rMS-RPBEl predicts that the rocksalt CrN (001) surface (6.1 Å film) (remark: not the ground state) has a magnetization M of 1.49 Bohr magnetons per atom.
GGA-PBEsol gives Zr_Ti in cubic Ti3Zn3N (titanium zinc nitride) (Fd-3m, No. 227) (1 in 12) a density of electronic states g(E) within roughly 0.4 eV on either side of the Fermi level of 0.719 states/eV per atom.
HSE predicts that Na substituting for Si in Si2N2O (Cmc21) (1 in 12) (remark: doubtful: it includes the strain energy of another functional's geometry) has an energy of substitution of 10.33 eV.
r²SCAN gives the chalcopyrite GaAlAs2 (110) surface (I-42d, No. 122) (18.0 Å film) an electron affinity χ of 4.13 eV.
MACE-MPA-0 (machine-learned potential) predicts that O_i (q = 0) in cubic intermetallic AgCuAl6 (Fm-3m, No. 225) (32-atom cell, from the pure elements) has an energy of formation of -3.75 eV.
GGA-PBEsol gives trigonal Cr2Se3 (chromium selenide) (P-31c, No. 163) a density of electronic states g(E) within roughly 0.4 eV on either side of the Fermi level of 0.366 states/eV per atom and a largest single-site spin moment (m_max) of 2.963 μB. In the lab, Cr2Se3 (R-3) shows an ordered moment of 2.6 μB (for Cr, 6.5 K, quoted from the magnetic structure study of Adachi et al.).
GGA-PBEsol predicts that Al_As (q = 0) (next to 6 In) in trigonal In2AlAs3 (indium aluminum arsenide) (P-3m1, No. 164) (24-atom cell) has a density of electronic states g(E) within roughly 0.4 eV on either side of the Fermi level of 0.420 states/eV per atom.
HSE gives the (110) surface of Ta2Mo3 (P4/mmm) (4.5 Å film) (remark: doubtful) a density of electronic states g(E) within roughly 0.2 eV on either side of the Fermi level of 0.937 states/eV per atom.
PET-MAD-S 1.6+D3(BJ) (machine-learned potential) predicts that monoclinic Bi2Sb2S3Te3 (P2/m, No. 10) has a lowest optical phonon frequency at Γ (imaginary shown as negative) of 26.65 1/cm.
optPBE-vdW predicts that Fe_Si in tetragonal SiO2 (I-42d, No. 122) (6.25% Fe) has a total magnetization of the cell of 3.999 μB and a largest single-site spin moment (m_max) of 3.083 μB.
GGA-PBEsol predicts that hexagonal Sc3NiAl3Si2 (scandium nickel aluminum silicide) (P-62m, No. 189) has a compression modulus of 114 GPa.
AM05 gives orthorhombic intermetallic PdIn3 (Cmcm, No. 63) a density of electronic states g(E) within roughly 0.4 eV on either side of the Fermi level of 0.352 states/eV per atom.
LDA predicts that the orthorhombic SiS2 (100) surface (Pna2_1, No. 33) (11.7 Å film) has an ionization potential (IP) of 6.50 eV.
HSEsol predicts that SrCaSiGeN2 (Pm) has a calculated bandgap of 0.00 eV.
r²SCAN gives V_N (q = 0) (site 3 of 5) in monoclinic InAl5N5P (Cm, No. 8) (36-atom cell) an average outward displacement of the defect's nearest neighbors of 0.053 Å and a greatest distance moved by any host atom of 0.125 Å.
HSE predicts that tetragonal NaAcPb2S4 (sodium actinium lead sulfide) (I4/mmm, No. 139) has a CBM effective mass of 0.18 m_e.
r²SCAN+SOC gives the tetragonal La2NBi (100) surface (P4/nmm, No. 129) (4.8 Å film) an ionization potential (IP) of 2.99 eV.
HSE12s gives the (010) surface of ZrPdSn (Pnma) (9.0 Å film) (remark: doubtful: it includes the strain energy of another functional's geometry) a surface formation energy of 1.56 J/m².
GGA-PBEsol predicts that the (11-20) facet of hexagonal SrIn2N2 (strontium indium nitride) (P6_3/mmc, No. 194) (5.2 Å film) has a vacuum work function of 3.38 eV.
GGA-PBEsol gives tetragonal intermetallic V2Pt (I4/mmm, No. 139) a mean atomic volume of 13.7 Å³ per atom.
optB88-vdW predicts that the (100) facet of orthorhombic Mn2ZrWO8 (manganese zirconium tungsten oxide) (Cmmm, No. 65) (9.7 Å film) (remark: not the ground state) has a magnetization M of 0.67 Bohr magnetons per atom.
GGA-PBEsol predicts that trigonal Zn3S2Se (P31m, No. 157) has a calculated min. direct gap of 1.740 eV.
GGA-PBEsol gives tetragonal intermetallic RhPt4 (I4/m, No. 87) (remark: without LO-TO splitting) an ω_max(Γ) of 192 1/cm.
SCAN predicts that trigonal AlSF (P3m1, No. 156) has a calculated bandgap of 4.96 eV.